W3NbS7Se [P3m1, trigonal], +0.8% uniaxial strain along [11-20] / r2SCAN+D3(BJ) / density of states within about 0.4 eV of the Fermi level: 0.200 states/eV per atom / energy relative to the unstrained cell: 0.684 meV/atom / uniaxial stress, positive in tension: 1.622 GPa
Hf2CSi [R-3m], at 2 GPa / optB88-vdW / volume: 15.5 Å³ per atom
Hg4ZnTe5 [Imm2] / LDA / lattice constant a: 4.503 Å / lattice constant b: 22.50 Å / lattice constant c: 6.356 Å / density: 7.766 g/cm³ / mean distance to the nearest neighbour: 2.718 Å
Nb2YLaO8 [C2, monoclinic], -1% uniaxial strain along [010] / r2SCAN+rVV10 / calculated smallest direct gap: 4.280 eV
Ag3Pd [P-6m2, hexagonal] / EAM (force field) / volume: 16.5 Å³ per atom
NiPdCo [P3m1, trigonal], -3% biaxial strain in the (11-20) plane / EAM (force field) / volume: 12.2 Å³ per atom
Cd3Sn5O8 [Cm, monoclinic], on the lattice of Sn5Ge3O8 / rVV10 / density of states within about 0.4 eV of the Fermi level: 0.199 states/eV per atom
Ti4CN3 [Pm-3m], at 7.5 GPa / BLYP / density of states within about 0.2 eV of the Fermi level: 0.400 states/eV per atom
Sn2Fe5MnGe2 [Cm, monoclinic] / MACE-MPA-0 (machine-learned potential) (remark: without LO-TO splitting) / highest zone-center phonon frequency: 212 cm⁻¹
InBPSb [R3m, rhombohedral] / PET-OMAD-S (machine-learned potential) / formation energy: 0.11 eV per atom
MoSSe [P-6m2, hexagonal], +1% uniaxial strain along [0001], other dimensions held / PBE+D3(BJ) (remark: without LO-TO splitting) / highest zone-center phonon frequency: 455 cm⁻¹ [expt.: MoSSe (P3m1): highest zone-centre phonon = 442 cm⁻¹ (film, 1 layer, 10 K, Raman)]
Mo2SSe3, sheet / rSCAN / mean electron effective mass: 0.50 electron masses
beta-quartz germanium oxide / GLLB-SC / calculated smallest direct gap: 6.249 eV [expt.: GeO2 (rutile, P42/mnm): band gap = 4.68 eV (10 K, optical absorption)]
SrZrTe6, sheet, -0.75% biaxial strain in its plane / PET-OMat-S (machine-learned potential) / energy relative to the unstrained cell: 1.518 meV/atom / mean in-plane stress, positive in tension: -1.400 N/m
SnNiMnO4 [Imma, orthorhombic] / PBE+U / formation energy: -1.75 eV per atom
In2SrP2 [P63/mmc, hexagonal], -1.5% uniaxial strain along [0001] / HSE06@PBE / calculated band gap: 0.91 eV
MoN [P63/mmc], at 4 GPa / PBE / lattice constant a: 2.848 Å / lattice constant c: 11.38 Å / density: 9.136 g/cm³ / mean distance to the nearest neighbour: 2.159 Å / shortest distance from Mo to its first shell of neighbours: 2.143 Å / longest distance from Mo to its first shell of neighbours: 2.207 Å [expt.: MoN (hexagonal) at ambient pressure: density = 9.2 g/cm³ (298 K)]
GeSiO4 [C2221, orthorhombic] / PBEsol / volume: 14.6 Å³ per atom
SnZrO4 [Cmmm, orthorhombic], -1% biaxial strain in the (010) plane / PBEsol / lowest optical phonon at the zone centre (negative if imaginary): 100.7 cm⁻¹
hcp Mg [P63/mmc], at 2 GPa / MACE-MPA-0 (machine-learned potential) / volume: 21.7 Å³ per atom [expt.: Mg (P63/mmc) at ambient pressure: volume = 23.24 Å³/atom (diffraction)]
TiHfSi4 [Amm2, orthorhombic] / PET-OMat-S (machine-learned potential) / lowest optical phonon at the zone centre (negative if imaginary): 141.8 cm⁻¹
NiCuO4, two-dimensional crystal / PBEsol / net magnetic moment: 0.13 μB per atom
GaTiO3 [Pm-3m] / revPBE / formation energy: -1.74 eV per atom
marcasite-type FeP2 [Pnnm], +4.5% biaxial strain in the (001) plane, other dimensions held / PBEsol (remark: doubtful) / energy relative to the unstrained cell: 78.12 meV/atom
Al3Ga5As2Sb6 [Pm, monoclinic], +1.6% uniaxial strain along [010] / PET-OMat-S+D3(BJ) (machine-learned potential) / energy relative to the unstrained cell: 1.660 meV/atom / uniaxial stress, positive in tension: 1.196 GPa
GaInAg2Se4 [Ama2, orthorhombic] / PBE / density: 5.372 g/cm³ / mean distance to the nearest neighbour: 2.529 Å / lattice constant a: 8.547 Å / lattice constant b: 8.594 Å / lattice constant c: 12.06 Å / mean distance from the Se site to its 4 nearest neighbours: 2.622 Å
sinoite (disilicon dinitride oxide), -0.8% biaxial strain in the (001) plane / PBEsol / volume: 11.8 Å³ per atom [expt.: unstrained Si2N2O (Cmc21): volume = 11.70 Å³/atom (diffraction)]
SnSe2O6 [Pa-3, cubic], +1.5% uniaxial strain along [001] / HSE06@PBE (remark: doubtful: the step to a band edge, which was taken from another method's bands, may not hold here) / calculated band gap: 4.66 eV
PbBVO5 [P31, trigonal] / PBE+U / calculated gap between filled and empty bands at the mesh's k-points, which can be wider than the band gap (0 if under 0.1 eV): 2.96 eV
SnGeO4 [Cmmm, orthorhombic], +1.5% biaxial strain in the (010) plane / PBE / volume: 11.5 Å³ per atom
InAsNi2O6 [R3, rhombohedral], on the lattice of InSbNi2O6 / PBE / net magnetic moment: 0.01 μB per atom
Ga5In5CoLa2 [I-4m2, tetragonal] / PET-OMat-S (machine-learned potential) / bulk modulus: 43 GPa